First-principles data

We ran GGA-PBEsol on a tin substitutional on arsenic (next to 3 Ga and 1 In) in InGaPAs (space group P3m1, no. 156) (12.5% Sn substitution) and found that its unit-cell edge length a is 4.072 angstrom, its unit-cell edge length c is 13.56 angstrom, its average distance from the dopant site to its 4 nearest neighbors is 2.619 angstrom and its volume change per atom is 1.239 %.

When CoCuAl (space group P3m1) is calculated with GGA-PBE, the unit-cell edge length a is 2.664 angstrom, the unit-cell edge length c is 6.093 angstrom, the density ρ is 6.628 g/cc, the average nearest-neighbour interatomic distance is 2.498 angstrom and the minimum interatomic distance is 2.463 angstrom.

When Na4H3F (space group P4/mmm) is calculated with GGA-PBEsol, the unit-cell edge length a is 3.358 angstrom, the unit-cell edge length c is 9.494 angstrom, the density ρ is 1.768 g/cc, the average nearest-neighbour interatomic distance is 2.353 angstrom and the minimum interatomic distance is 2.337 angstrom.

When AgCuAl3 (space group P3m1, no. 156) is calculated with r²SCAN, the unit-cell edge length a is 4.221 angstrom and the unit-cell edge length c is 5.202 angstrom.

When TiMo2Si6 (space group C222, no. 21) is calculated with GGA-PBEsol, the unit-cell edge length a is 4.665 angstrom, the unit-cell parameter b is 8.034 angstrom, the unit-cell edge length c is 6.459 angstrom, the density ρ is 5.601 g/cc, the average nearest-neighbour interatomic distance is 2.517 angstrom and the minimum interatomic distance is 2.501 angstrom.

When a zinc substitutional in molybdenum (1 of 32 replaced) is calculated with GGA-PBEsol, the unit-cell edge length a is 3.124 angstrom, the average distance from the dopant site to its 8 nearest neighbors is 2.741 angstrom and the volume change per atom is -0.336 %.

In experiments on Zr0.5Ti0.5O2 (orthorhombic, Pbcn), the density is 5.15 g/cm³ (theoretical density from unit cell). When ordered Zr0.5Ti0.5O2 (space group P2/c, no. 13) is calculated with GGA-PBEsol, the unit-cell edge length a is 5.477 angstrom, the unit-cell parameter b is 5.494 angstrom, the unit-cell edge length c is 5.760 angstrom, the density ρ is 4.400 g/cc, the average nearest-neighbour interatomic distance is 1.947 angstrom and the conventional unit cell angle β is 117.8 degrees.

We ran PBE+D3(BJ) on ordered InSe0.5S0.5 (space group Cm, no. 8) and found that its unit-cell edge length a is 16.57 angstrom, its unit-cell parameter b is 3.958 angstrom, its unit-cell edge length c is 12.25 angstrom, its density ρ is 5.088 g/cc, its average nearest-neighbour interatomic distance is 2.578 angstrom and its conventional unit cell angle β is 123.9 degrees.

We ran GGA-PBE on an aluminum substitutional on silicon (site 2 of 6) in Si3CGe2 (space group Cm, no. 8) (1 of 18 replaced) and found that its unit-cell edge length a is 16.01 angstrom, its unit-cell parameter b is 3.589 angstrom, its unit-cell edge length c is 7.420 angstrom, its average distance from the dopant site to its nearest neighbor is 2.021 angstrom and its volume change per atom is 0.148 %.

We ran GGA-PBE on a vanadium substitutional on hafnium in ordered Hf0.25Ti0.75 (space group P4/mmm, no. 123) (1 of 8 replaced) and found that its unit-cell edge length a is 2.948 angstrom, its unit-cell edge length c is 8.492 angstrom, its average distance from the dopant site to its 12 nearest neighbors is 2.996 angstrom and its volume change per atom is -1.302 %.

When an antimony substitutional on selenium (next to 2 Nb and 1 W) in NbW2MoSe8 (space group Pmm2, no. 25) (12.5% Sb substitution) is calculated with r²SCAN+D3(BJ), the unit-cell edge length a is 3.274 angstrom, the unit-cell parameter b is 13.49 angstrom, the unit-cell edge length c is 5.815 angstrom, the average distance from the dopant site to its 3 nearest neighbors is 2.884 angstrom and the volume change per atom is 2.739 %.

Experimentally, SiC (P63mc) has a = 3.08, c = 5.05 Å (2H (wurtzite)). When 2H-carborundum (space group P63mc, no. 186) is calculated with GGA-PBE, the unit-cell edge length a is 3.091 angstrom and the unit-cell edge length c is 5.072 angstrom.

We ran r²SCAN on an antimony substitutional on lead (site 1 of 3) in ordered PbS0.2Se0.8 (space group C2/m, no. 12) (1 of 15 replaced) and found that its unit-cell edge length a is 7.434 angstrom, its unit-cell parameter b is 4.328 angstrom, its unit-cell edge length c is 18.04 angstrom, its average distance from the dopant site to its 6 nearest neighbors is 2.943 angstrom and its volume change per atom is -0.671 %.

When a niobium substitutional on tellurium in trinickel tellurate (space group R3, no. 146) (1 of 4 replaced) is calculated with GGA-PBEsol, the unit-cell edge length a is 5.037 angstrom, the unit-cell edge length c is 13.77 angstrom, the average distance from the dopant site to its 6 nearest neighbors is 2.014 angstrom and the volume change per atom is -1.048 %.

When a gallium substitutional on zinc in ordered ZnSe0.5Te0.5 (space group P-4m2, no. 115) (1 of 16 replaced) is calculated with GGA-PBEsol, the unit-cell edge length a is 4.169 angstrom, the unit-cell edge length c is 5.842 angstrom, the average distance from the dopant site to its 4 nearest neighbors is 2.635 angstrom and the volume change per atom is 1.085 %.

We ran GGA-PBEsol on Sb substituting for Ge in ilmenite-type MnGeO3 (space group R-3) (1 in 8) and found that its unit-cell edge length a is 5.079 angstrom, its unit-cell edge length c is 14.31 angstrom, its average distance from the dopant site to its 6 nearest neighbors is 2.138 angstrom and its volume change per atom is 2.662 %.

When C substituting for N (next to 3 La and 3 Y) in LaY2N3 (space group P-3m1) (1 in 12) is calculated with GGA-PBEsol, the unit-cell edge length a is 3.524 angstrom, the unit-cell edge length c is 8.727 angstrom, the average distance from the dopant site to its 6 nearest neighbors is 2.553 angstrom and the volume change per atom is 0.775 %.

When a nanosheet of CuTe2Cl is calculated with GGA-PBE, the unit-cell edge length a is 5.260 angstrom, the unit-cell parameter b is 8.169 angstrom, the average nearest-neighbour interatomic distance is 2.451 angstrom, the distance between the outermost atomic planes is 2.765 angstrom and the Cl–neighbour distance averaged over the 2 closest atoms is 2.332 angstrom.

When NbSbO5 (space group Cc) is calculated with GGA-PBE, the unit-cell edge length a is 13.08 angstrom, the unit-cell parameter b is 4.882 angstrom and the unit-cell edge length c is 5.509 angstrom.

When a lead substitutional on bismuth (site 1 of 2) in monoclinic barium bismuth oxide (space group C2/m, no. 12) (25% Pb substitution) is calculated with GGA-PBEsol, the unit-cell edge length a is 10.58 angstrom, the unit-cell parameter b is 6.106 angstrom, the unit-cell edge length c is 6.157 angstrom, the average distance from the dopant site to its 6 nearest neighbors is 2.208 angstrom and the volume change per atom is -1.109 %.

In experiments on RuAl (Pm-3m), a = 2.992 Å (quoted from Fleischer et al.) and the density is 7.95 g/cm³ (B2). We ran DFT-LDA on B2 ruthenium monoaluminide and found that its unit-cell edge length a is 2.955 angstrom, its density ρ is 8.243 g/cc, its average nearest-neighbour interatomic distance is 2.559 angstrom and its minimum interatomic distance is 2.559 angstrom.

When a bismuth substitutional on germanium (site 1 of 6) in Ge6Si (space group P-1, no. 2) (1 of 24 replaced) is calculated with GGA-PBE, the unit-cell edge length a is 4.100 angstrom, the unit-cell parameter b is 9.123 angstrom, the unit-cell edge length c is 10.01 angstrom, the average distance from the dopant site to its 4 nearest neighbors is 2.737 angstrom and the volume change per atom is 3.888 %.

When a zirconium substitutional on niobium in half-Heusler niobium iron antimonide (25% Zr substitution) is calculated with GGA-PBE, the unit-cell edge length a is 6.001 angstrom, the average distance from the dopant site to its 4 nearest neighbors is 2.659 angstrom and the volume change per atom is 2.263 %.

When a bismuth substitutional on tin (next to 3 S and 3 Se) in SnSSe (space group Cm, no. 8) (25% Bi substitution) is calculated with PBE+D3(BJ), the unit-cell edge length a is 13.16 angstrom, the unit-cell parameter b is 7.602 angstrom, the unit-cell edge length c is 5.914 angstrom, the average distance from the dopant site to its 6 nearest neighbors is 2.790 angstrom and the volume change per atom is 2.398 %.